DFT results

r2SCAN meta-GGA predicts that InGa3Al2N6 [R3] has an average volume per atom of 11.7 A^3/atom.
r2SCAN+SOC gives Rb2NaIrCl6 [P-3m1] an average volume per atom of 28.5 A^3/atom.
PET-OMAD-S (machine-learned potential) predicts that La4Te2SeS [P2/m] has an average volume per atom of 29.1 A^3/atom.
MS0 gives TlAlSe2 [I4/mcm] an average volume per atom of 26.9 A^3/atom.
DFT (PBEsol) gives Ta3V2Si [Cmmm] an average volume per atom of 15.3 A^3/atom.
SevenNet-l3i5 (machine-learned potential) predicts that Sr2BaCd3Pb2Te8 [C2/m] has an average volume per atom of 34.7 A^3/atom.
PET-OMAD-S (machine-learned potential) predicts that WPt3Cu2 [P4/mmm] has an average volume per atom of 13.9 A^3/atom.
HSE06 hybrid DFT gives TiAl3 (titanium trialuminide) [Fmmm] an average volume per atom of 15.7 A^3/atom.
r2SCAN meta-GGA predicts that RuCo2Ni2Al5 [Amm2] has an average volume per atom of 12.0 A^3/atom.
r2SCAN+rVV10 gives Ti3RhCo8 [P2/m] (remark: doubtful) an average volume per atom of 11.8 A^3/atom.
r2SCAN meta-GGA predicts that ReCoSi [P-62m] has an average volume per atom of 12.0 A^3/atom.
HISS predicts that FeCo4Pd3Pt3Cu [Pm] (remark: doubtful: the cell isn't fully relaxed) has an average volume per atom of 14.2 A^3/atom.
MACE-MPA-0 (machine-learned potential) predicts that FeAgPd5Cu2 [Fmm2] has an average volume per atom of 14.6 A^3/atom.
PET-MAD-S 1.6 (machine-learned potential) gives Na2AgCl3 [I4/mmm] an average volume per atom of 21.9 A^3/atom.
r2SCAN+D3(BJ)-ATM predicts that YbPtGe [Pnma] has an average volume per atom of 18.9 A^3/atom.
DFT (PBEsol) gives CsRb3Pt2Bi4 [Amm2] an average volume per atom of 37.0 A^3/atom.
rev-vdW-DF2 predicts that SnPtTe4 [P-1] has an average volume per atom of 28.9 A^3/atom.
DFT (PBEsol) predicts that Y2ScHf3Ir6 [Immm] has an average volume per atom of 17.6 A^3/atom.
DFT (PBEsol) predicts that MgZn4SeTe4 [Cm] has an average volume per atom of 27.7 A^3/atom.
r2SCAN meta-GGA predicts that Zn5S2Te3 [I-4m2] has an average volume per atom of 24.7 A^3/atom.
r2SCAN meta-GGA predicts that SrCaScAg4Ge3 [I2_12_12_1] has an average volume per atom of 21.7 A^3/atom.
PET-OMat-S (machine-learned potential) predicts that MgZn2S2Te [Imm2] has an average volume per atom of 24.2 A^3/atom.
Measurements on ZrN (Fm-3m) find a volume of 11.99 Å³/atom (diffraction). MACE-MPA-0 (machine-learned potential) predicts that ZrN (zirconium(III) nitride) [P-62m] has an average volume per atom of 13.3 A^3/atom.
rev-vdW-DF2 predicts that Mg2SeCl2 [P-3m1] has an average volume per atom of 21.8 A^3/atom.
DFT (PBEsol) gives CoPt2Ge4 [C2/m] an average volume per atom of 15.7 A^3/atom.
PET-OMat-S (machine-learned potential) gives Ta3Mo [Pmma] an average volume per atom of 17.6 A^3/atom.
In the lab, HfO2 (P21/c) shows a volume of 11.53 Å³/atom (diffraction). PET-OMAD-S (machine-learned potential) predicts that baddeleyite-type hafnium(IV) oxide has an average volume per atom of 11.3 A^3/atom.
DFT (PBEsol) gives IrPdPtAgO6 [R3] an average volume per atom of 11.6 A^3/atom.
DFT (PBEsol) predicts that Sr2MnBiO6 [C2/m] has an average volume per atom of 13.0 A^3/atom.
PET-OMat-S (machine-learned potential) predicts that Zr3NbPd2 [P4/mmm] has an average volume per atom of 19.3 A^3/atom.
r2SCAN meta-GGA gives Zr2ScFe2Cu [I4mm] an average volume per atom of 16.1 A^3/atom.
WC gives Al4Ga2AsP5 [P1] an average volume per atom of 20.9 A^3/atom.